Crystal; Symmetry; System; expt.; Theory; Remark; Result
FeTaGe; P-62m, no. 189; spin-polarized, FM; -; DFT (PBEsol); -; ΔHf -0.37 eV/atom
Mo2WS6; -; 2D form; -; GFN1-xTB (tight binding); -; hole conductivity effective mass (directional harmonic mean) 1.454 m_e
CoMn; P4/mmm, no. 123; -; -; LDA (VWN); -; net magnetic moment μ 0.23 μB/atom
ordered In0.5Ga0.5S0.25Se0.75; P3m1, no. 156; -3% [11-20] uniaxial strain; -; HSE06 hybrid DFT; -; computed lowest direct bandgap 1.447 eV
MgZnCl4; C2/m; +0.8% biaxial strain in the (100) plane; -; HSE06@PBE; -; computed band gap Eg 5.80 eV
ordered Sn0.5Ge0.5O2; Cmmm, no. 65; +4.5% [100] uniaxial strain, lateral dimensions fixed; -; PET-MAD-S 1.6 (machine-learned potential); -; softest optical mode frequency at q = 0 (negative if unstable) 155.6 1/cm
CsCl-type RuTi; -; biaxial ε∥ = -0.8%, (110) plane; unstrained RuTi (Pm-3m): volume 14.42 Å³/atom (diffraction); SevenNet-l3i5 (machine-learned potential); -; cell volume per atom 14.6 Å³ per atom
CdGe2Cl6; P-3m1; -; -; optB88-vdW; -; hole conductivity effective mass (directional harmonic mean) 2.326 m_e
ZrTa2Si6; C222; -; -; r2SCAN meta-GGA; -; cell volume per atom 15.1 Å³ per atom
CaZnSeTe; R3m; -; -; PET-OMat-S (machine-learned potential); without LO-TO splitting; ω_max(Γ) 218 1/cm
simple cubic bismuth; Pm-3m, no. 221; -; -; r2SCAN meta-GGA; -; "DOS within ~0.2 eV of EF 0.514 states/eV per atom; mean Fermi velocity ⟨vF⟩ 17.80 10⁵ m/s"
tantala (Ta2O5); Pbam, no. 55; -; -; DFT (PBE); doubtful: it includes the strain energy of another functional's geometry; E − E(I4/mmm) -53.85 meV/atom